| Compound | Symmetry | experiment | Method | Result |
|---|---|---|---|---|
| Ga₂MgTe₄ | I-4 | - | Boltzmann equation in r2SCAN+rVV10 | Wigner coherence term as a fraction of the total lattice thermal conductivity at 300 K (r2SCAN, Boltzmann transport) 1.00 %; max-to-min anisotropy ratio of the phonon thermal conductivity at 300 K from r²SCAN BTE calculations 1.37; worst-direction phonon thermal conductivity kph at 300 K (Boltzmann transport, r2SCAN) 3.66 W/mK; mean relative phonon linewidth at 300 K (BTE, r2SCAN) 0.90 %; average κL at 300 K (BTE, r2SCAN) 4.11 W/mK |
| Th2S3-type O₃Ti₂ | - | O3Ti2 (corundum type, R-3c): thermal conductivity 4.4 W/(m K) (298 K, lattice part) | Boltzmann equation in r2SCAN | Wigner coherence term as a fraction of the total lattice thermal conductivity at 300 K (r2SCAN, Boltzmann transport) 2.13 %; max-to-min anisotropy ratio of the phonon thermal conductivity at 300 K from r²SCAN BTE calculations 1.85; worst-direction phonon thermal conductivity kph at 300 K (Boltzmann transport, r2SCAN) 14.12 W/mK; mean relative phonon linewidth at 300 K (BTE, r2SCAN) 0.63 %; average lattice thermal conductivity at 300 K (r2SCAN) 18.71 W/mK |
| InMg₂N₄P | Pmn2₁ | - | Boltzmann equation in r2SCAN | Wigner coherence term as a fraction of the total lattice thermal conductivity at 300 K (r2SCAN, Boltzmann transport) 0.57 %; max-to-min anisotropy ratio of the phonon thermal conductivity at 300 K from r²SCAN BTE calculations 1.35; worst-direction phonon thermal conductivity kph at 300 K (Boltzmann transport, r2SCAN) 25.04 W/mK; mean relative phonon linewidth at 300 K (BTE, r2SCAN) 0.58 %; average κL at 300 K (BTE, r2SCAN) 30.61 W/mK |
| AgO₈Ta₃ | Ibam | - | Boltzmann equation in r2SCAN | Wigner coherence term as a fraction of the total lattice thermal conductivity at 300 K (r2SCAN, Boltzmann transport) 25.17 %; r2SCAN anisotropy ratio (max/min) of the lattice thermal conductivity κL at 300 K 1.39; lowest directional κL at 300 K (r2SCAN) 2.63 W/mK; r2SCAN average phonon linewidth-to-frequency ratio at 300 K 3.3 %; average κL at 300 K (BTE, r2SCAN) 3.04 W/mK |
| B₂GaO₆Sc | R-3 | - | Boltzmann equation in r2SCAN | Wigner coherence term as a fraction of the total lattice thermal conductivity at 300 K (r2SCAN, Boltzmann transport) 2.41 %; max-to-min anisotropy ratio of the phonon thermal conductivity at 300 K from r²SCAN BTE calculations 1.19; lowest directional κL at 300 K (r2SCAN) 12.73 W/mK; mean relative phonon linewidth at 300 K (BTE, r2SCAN) 1.14 %; average κL at 300 K (BTE, r2SCAN) 14.37 W/mK |
| F₅OV₂ | P1 | - | Boltzmann equation in r2SCAN | Wigner coherence term as a fraction of the total lattice thermal conductivity at 300 K (r2SCAN, Boltzmann transport) 6.41 %; mean relative phonon linewidth at 300 K (BTE, r2SCAN) 2.22 % |
| As₂Rb₂Si | Ibam | - | Boltzmann equation in r2SCAN | Wigner coherence term as a fraction of the total lattice thermal conductivity at 300 K (r2SCAN, Boltzmann transport) 8.01 %; max-to-min anisotropy ratio of the phonon thermal conductivity at 300 K from r²SCAN BTE calculations 3.70; worst-direction phonon thermal conductivity kph at 300 K (Boltzmann transport, r2SCAN) 0.67 W/mK; mean relative phonon linewidth at 300 K (BTE, r2SCAN) 2.75 %; average lattice thermal conductivity at 300 K (r2SCAN) 1.3 W/mK |
| zinc-blende GaN | F-43m | GaN (phase not stated): thermal conductivity 2.1 W/(cm K) (298 K, high-quality single crystal) | Boltzmann equation in r2SCAN | Wigner coherence term as a fraction of the total lattice thermal conductivity at 300 K (r2SCAN, Boltzmann transport) 1.00 %; max-to-min anisotropy ratio of the phonon thermal conductivity at 300 K from r²SCAN BTE calculations 1.00; worst-direction phonon thermal conductivity kph at 300 K (Boltzmann transport, r2SCAN) 224.07 W/mK; mean relative phonon linewidth at 300 K (BTE, r2SCAN) 0.20 %; average lattice thermal conductivity at 300 K (r2SCAN) 224.07 W/mK |
| PrInO3 | Pnma | - | Boltzmann equation in r2SCAN | Wigner coherence term as a fraction of the total lattice thermal conductivity at 300 K (r2SCAN, Boltzmann transport) 12.44 %; max-to-min anisotropy ratio of the phonon thermal conductivity at 300 K from r²SCAN BTE calculations 1.10; worst-direction phonon thermal conductivity kph at 300 K (Boltzmann transport, r2SCAN) 3.60 W/mK; mean relative phonon linewidth at 300 K (BTE, r2SCAN) 3.37 %; average lattice thermal conductivity at 300 K (r2SCAN) 3.83 W/mK |
| γ-Ca₂O₄Si | Pnma | - | Boltzmann equation in r2SCAN | Wigner coherence term as a fraction of the total lattice thermal conductivity at 300 K (r2SCAN, Boltzmann transport) 5.75 %; max-to-min anisotropy ratio of the phonon thermal conductivity at 300 K from r²SCAN BTE calculations 1.70; worst-direction phonon thermal conductivity kph at 300 K (Boltzmann transport, r2SCAN) 5.24 W/mK; r2SCAN average phonon linewidth-to-frequency ratio at 300 K 1.5 %; average κL at 300 K (BTE, r2SCAN) 7.42 W/mK |
| Sr2PBr | R-3m | - | Boltzmann equation in r2SCAN+rVV10 | Wigner coherence term as a fraction of the total lattice thermal conductivity at 300 K (r2SCAN, Boltzmann transport) 2.54 %; max-to-min anisotropy ratio of the phonon thermal conductivity at 300 K from r²SCAN BTE calculations 1.62; worst-direction phonon thermal conductivity kph at 300 K (Boltzmann transport, r2SCAN) 1.78 W/mK; mean relative phonon linewidth at 300 K (BTE, r2SCAN) 1.64 %; average κL at 300 K (BTE, r2SCAN) 2.51 W/mK |
| half-Heusler NiSnTh | - | - | Boltzmann equation in r2SCAN+rVV10 | Wigner coherence term as a fraction of the total lattice thermal conductivity at 300 K (r2SCAN, Boltzmann transport) 2.00 %; max-to-min anisotropy ratio of the phonon thermal conductivity at 300 K from r²SCAN BTE calculations 1.00; worst-direction phonon thermal conductivity kph at 300 K (Boltzmann transport, r2SCAN) 7.04 W/mK; mean relative phonon linewidth at 300 K (BTE, r2SCAN) 1.20 %; average κL at 300 K (BTE, r2SCAN) 7.04 W/mK |
| Al₂HgTe₄ | I-4 | - | Boltzmann equation in r2SCAN | Wigner coherence term as a fraction of the total lattice thermal conductivity at 300 K (r2SCAN, Boltzmann transport) 2.00 %; max-to-min anisotropy ratio of the phonon thermal conductivity at 300 K from r²SCAN BTE calculations 1.03; worst-direction phonon thermal conductivity kph at 300 K (Boltzmann transport, r2SCAN) 1.81 W/mK; mean relative phonon linewidth at 300 K (BTE, r2SCAN) 1.40 %; average lattice thermal conductivity at 300 K (r2SCAN) 1.85 W/mK |
| HgKS₃Sb | C2/c | - | Boltzmann equation in r2SCAN | Wigner coherence term as a fraction of the total lattice thermal conductivity at 300 K (r2SCAN, Boltzmann transport) 28.42 %; max-to-min anisotropy ratio of the phonon thermal conductivity at 300 K from r²SCAN BTE calculations 2.18; worst-direction phonon thermal conductivity kph at 300 K (Boltzmann transport, r2SCAN) 0.30 W/mK; mean relative phonon linewidth at 300 K (BTE, r2SCAN) 5.80 %; average lattice thermal conductivity at 300 K (r2SCAN) 0.528 W/mK |
| geikielite (MgTiO3) | R-3 | thermal conductivity 6.7 W/(m K) (ceramic, 298 K, 1.7% porosity) | Boltzmann equation in r2SCAN | Wigner coherence term as a fraction of the total lattice thermal conductivity at 300 K (r2SCAN, Boltzmann transport) 5.00 %; max-to-min anisotropy ratio of the phonon thermal conductivity at 300 K from r²SCAN BTE calculations 1.08; worst-direction phonon thermal conductivity kph at 300 K (Boltzmann transport, r2SCAN) 11.33 W/mK; mean relative phonon linewidth at 300 K (BTE, r2SCAN) 1.80 %; average κL at 300 K (BTE, r2SCAN) 11.97 W/mK; average lattice thermal conductivity at 300 K for a grain size of 20 nm (r2SCAN) 4.84 W/mK |
| half-Heusler PdSnTi | - | - | Boltzmann equation in r2SCAN | Wigner coherence term as a fraction of the total lattice thermal conductivity at 300 K (r2SCAN, Boltzmann transport) 0.49 %; max-to-min anisotropy ratio of the phonon thermal conductivity at 300 K from r²SCAN BTE calculations 1.00; worst-direction phonon thermal conductivity kph at 300 K (Boltzmann transport, r2SCAN) 14.55 W/mK; mean relative phonon linewidth at 300 K (BTE, r2SCAN) 0.57 %; average κL at 300 K (BTE, r2SCAN) 14.55 W/mK |
| MgSe₃Zn₂ | Imm2 | MgSe3Zn2 (alloy, P63mc): thermal conductivity 2.287 W/(m K) (295 K, photopyroelectric calorimetry) | Boltzmann equation in r2SCAN+rVV10 | Wigner coherence term as a fraction of the total lattice thermal conductivity at 300 K (r2SCAN, Boltzmann transport) 0.80 %; max-to-min anisotropy ratio of the phonon thermal conductivity at 300 K from r²SCAN BTE calculations 1.16; smallest principal value of the lattice thermal conductivity tensor at 300 K from r²SCAN with van der Waals interactions 12.81 W/mK; mean relative phonon linewidth at 300 K (BTE, r2SCAN) 0.90 %; average κL at 300 K (BTE, r2SCAN) 13.51 W/mK |
| AgInTe₄Zn₂ | I-42m | - | Boltzmann equation in r2SCAN | Wigner coherence term as a fraction of the total lattice thermal conductivity at 300 K (r2SCAN, Boltzmann transport) 2.28 %; r2SCAN anisotropy ratio (max/min) of the lattice thermal conductivity κL at 300 K 1.06; lowest directional κL at 300 K (r2SCAN) 3.62 W/mK; r2SCAN average phonon linewidth-to-frequency ratio at 300 K 1.7 %; average κL at 300 K (BTE, r2SCAN) 3.77 W/mK |
| InSe₃ | P1 | - | Boltzmann equation in r2SCAN+rVV10 | Wigner coherence term as a fraction of the total lattice thermal conductivity at 300 K (r2SCAN, Boltzmann transport) 5.25 %; max-to-min anisotropy ratio of the phonon thermal conductivity at 300 K from r²SCAN BTE calculations 4.04; smallest principal value of the lattice thermal conductivity tensor at 300 K from r²SCAN with van der Waals interactions 0.509 W/mK; mode-averaged phonon linewidth normalized by frequency at 300 K in r2SCAN with van der Waals corrections 2.2 % |
| InSbSe | Pm | - | Boltzmann equation in r2SCAN+rVV10 | Wigner coherence term as a fraction of the total lattice thermal conductivity at 300 K (r2SCAN, Boltzmann transport) 0.87 %; max-to-min anisotropy ratio of the phonon thermal conductivity at 300 K from r²SCAN BTE calculations 8.04; smallest principal value of the lattice thermal conductivity tensor at 300 K from r²SCAN with van der Waals interactions 0.874 W/mK; mode-averaged phonon linewidth normalized by frequency at 300 K in r2SCAN with van der Waals corrections 0.9 %; average κL at 300 K (BTE, r2SCAN) 3.30 W/mK |
| ordered Mg₀.₂₅Zn₀.₇₅Se | P-43m | - | Boltzmann equation in r2SCAN+rVV10 | Wigner coherence term as a fraction of the total lattice thermal conductivity at 300 K (r2SCAN, Boltzmann transport) 1.00 %; max-to-min anisotropy ratio of the phonon thermal conductivity at 300 K from r²SCAN BTE calculations 1.00; worst-direction phonon thermal conductivity kph at 300 K (Boltzmann transport, r2SCAN) 13.13 W/mK; mean relative phonon linewidth at 300 K (BTE, r2SCAN) 0.80 %; isotropically averaged lattice contribution to the thermal conductivity at 300 K (vdW-corrected r2SCAN) 13.13 W/mK |
| MgCdGe2P4 | I-4 | - | Boltzmann equation in r2SCAN+rVV10 | Wigner coherence term as a fraction of the total lattice thermal conductivity at 300 K (r2SCAN, Boltzmann transport) 1.00 %; max-to-min anisotropy ratio of the phonon thermal conductivity at 300 K from r²SCAN BTE calculations 1.08; worst-direction phonon thermal conductivity kph at 300 K (Boltzmann transport, r2SCAN) 12.83 W/mK; mean relative phonon linewidth at 300 K (BTE, r2SCAN) 0.70 %; average κL at 300 K (BTE, r2SCAN) 13.55 W/mK |
| Bi2Se3 | Pnma | Bi2Se3 (R-3m): thermal conductivity 0.024 W/(cm K) (298 K, lattice part) | Boltzmann equation in r2SCAN+rVV10 | Wigner coherence term as a fraction of the total lattice thermal conductivity at 300 K (r2SCAN, Boltzmann transport) 18.08 %; mean relative phonon linewidth at 300 K (BTE, r2SCAN) 3.75 %; average κL at 300 K (BTE, r2SCAN) 0.91 W/mK |
| Ag₂BeS₄Si | I-4 | - | Boltzmann equation in r2SCAN | Wigner coherence term as a fraction of the total lattice thermal conductivity at 300 K (r2SCAN, Boltzmann transport) 13.74 %; max-to-min anisotropy ratio of the phonon thermal conductivity at 300 K from r²SCAN BTE calculations 1.24; worst-direction phonon thermal conductivity kph at 300 K (Boltzmann transport, r2SCAN) 1.21 W/mK; mean relative phonon linewidth at 300 K (BTE, r2SCAN) 3.66 %; average lattice thermal conductivity at 300 K (r2SCAN) 1.4 W/mK |
| AsClSr₂ | R-3m | - | Boltzmann equation in r2SCAN+rVV10 | Wigner coherence term as a fraction of the total lattice thermal conductivity at 300 K (r2SCAN, Boltzmann transport) 4.60 %; r2SCAN+rVV10 anisotropy ratio (max/min) of the lattice thermal conductivity at 300 K 1.73; smallest principal value of the lattice thermal conductivity tensor at 300 K from r²SCAN with van der Waals interactions 1.21 W/mK; mode-averaged phonon linewidth normalized by frequency at 300 K in r2SCAN with van der Waals corrections 3.3 %; average κL at 300 K (BTE, r2SCAN) 1.79 W/mK |
| S₂TeY₂ | Immm | - | Boltzmann equation in r2SCAN | Wigner coherence term as a fraction of the total lattice thermal conductivity at 300 K (r2SCAN, Boltzmann transport) 1.90 %; r2SCAN anisotropy ratio (max/min) of the lattice thermal conductivity κL at 300 K 1.71; lowest directional κL at 300 K (r2SCAN) 3.55 W/mK; r2SCAN average phonon linewidth-to-frequency ratio at 300 K 4.9 %; average κL at 300 K (BTE, r2SCAN) 5.07 W/mK |
| MgGa10O16 | R3m | - | Boltzmann equation in r2SCAN | Wigner coherence term as a fraction of the total lattice thermal conductivity at 300 K (r2SCAN, Boltzmann transport) 7.68 %; max-to-min anisotropy ratio of the phonon thermal conductivity at 300 K from r²SCAN BTE calculations 1.08; worst-direction phonon thermal conductivity kph at 300 K (Boltzmann transport, r2SCAN) 12.60 W/mK; mean relative phonon linewidth at 300 K (BTE, r2SCAN) 1.66 %; average κL at 300 K (BTE, r2SCAN) 12.95 W/mK; average lattice thermal conductivity at 300 K for a grain size of 20 nm (r2SCAN) 3.32 W/mK |
| CsLaTe₂ | R-3m | - | Boltzmann equation in r2SCAN+rVV10 | Wigner coherence term as a fraction of the total lattice thermal conductivity at 300 K (r2SCAN, Boltzmann transport) 3.08 %; max-to-min anisotropy ratio of the phonon thermal conductivity at 300 K from r²SCAN BTE calculations 1.24; worst-direction phonon thermal conductivity kph at 300 K (Boltzmann transport, r2SCAN) 1.68 W/mK; mean relative phonon linewidth at 300 K (BTE, r2SCAN) 1.78 %; average κL at 300 K (BTE, r2SCAN) 1.95 W/mK |
| MgAgAs-type GePtTi | - | - | Boltzmann equation in r2SCAN | Wigner coherence term as a fraction of the total lattice thermal conductivity at 300 K (r2SCAN, Boltzmann transport) 0.87 %; max-to-min anisotropy ratio of the phonon thermal conductivity at 300 K from r²SCAN BTE calculations 1.00; lowest directional κL at 300 K (r2SCAN) 27.06 W/mK; mean relative phonon linewidth at 300 K (BTE, r2SCAN) 0.40 %; average κL at 300 K (BTE, r2SCAN) 27.06 W/mK |
| N₂SiSr | P2₁/c | - | Boltzmann equation in r2SCAN | Wigner coherence term as a fraction of the total lattice thermal conductivity at 300 K (r2SCAN, Boltzmann transport) 8.63 %; max-to-min anisotropy ratio of the phonon thermal conductivity at 300 K from r²SCAN BTE calculations 1.81; worst-direction phonon thermal conductivity kph at 300 K (Boltzmann transport, r2SCAN) 3.01 W/mK; r2SCAN average phonon linewidth-to-frequency ratio at 300 K 1.9 %; average κL at 300 K (BTE, r2SCAN) 4.28 W/mK |
| Ga2AlN3 | Imm2 | - | Boltzmann equation in r2SCAN | Wigner coherence term as a fraction of the total lattice thermal conductivity at 300 K (r2SCAN, Boltzmann transport) 0.07 %; max-to-min anisotropy ratio of the phonon thermal conductivity at 300 K from r²SCAN BTE calculations 1.31; worst-direction phonon thermal conductivity kph at 300 K (Boltzmann transport, r2SCAN) 114.24 W/mK; r2SCAN average phonon linewidth-to-frequency ratio at 300 K 0.3 %; average κL at 300 K (BTE, r2SCAN) 126.98 W/mK |
| O₈ThW₂ | C2/c | - | Boltzmann equation in r2SCAN | Wigner coherence term as a fraction of the total lattice thermal conductivity at 300 K (r2SCAN, Boltzmann transport) 35.69 %; max-to-min anisotropy ratio of the phonon thermal conductivity at 300 K from r²SCAN BTE calculations 1.44; worst-direction phonon thermal conductivity kph at 300 K (Boltzmann transport, r2SCAN) 0.83 W/mK; mean relative phonon linewidth at 300 K (BTE, r2SCAN) 6.20 %; average lattice thermal conductivity at 300 K (r2SCAN) 1 W/mK |